PET-OMAD-S (machine-learned potential) predicts that orthorhombic Ge3 N8 Si3 (space group #44) (ε_biax = -2% in the (001) plane) has an atomic volume of 8.9 A^3/atom.
GGA-PBEsol gives tetragonal Ru1 Ti1 (space group #129) an atomic volume of 14.5 A^3/atom. In experiments on Ru1 Ti1 (Pm-3m), the volume is 14.47 Å³/atom (diffraction).
GGA-PBEsol predicts that orthorhombic Ge1 Si3 W2 (space group #38) (ε_biax = -3% in the (100) plane) has an atomic volume of 13.1 A^3/atom.
GGA-PBE predicts that SiSn (space group Fm-3m) has an atomic volume of 22.6 A^3/atom.
r²SCAN gives Mo2Ag2Cu (space group I4mm) an atomic volume of 15.2 A^3/atom.
SevenNet-0 (machine-learned potential) predicts that monoclinic Ge1 Hf1 O8 Ti2 (space group #8) has an atomic volume of 12.2 A^3/atom.
vdW-DF-C09 predicts that monoclinic Hf1 Pt1 S4 (space group #10) has an atomic volume of 19.6 A^3/atom.
MACE-MPA-0 (machine-learned potential) gives cubic Cd6 Mo1 (space group #225) an atomic volume of 21.9 A^3/atom.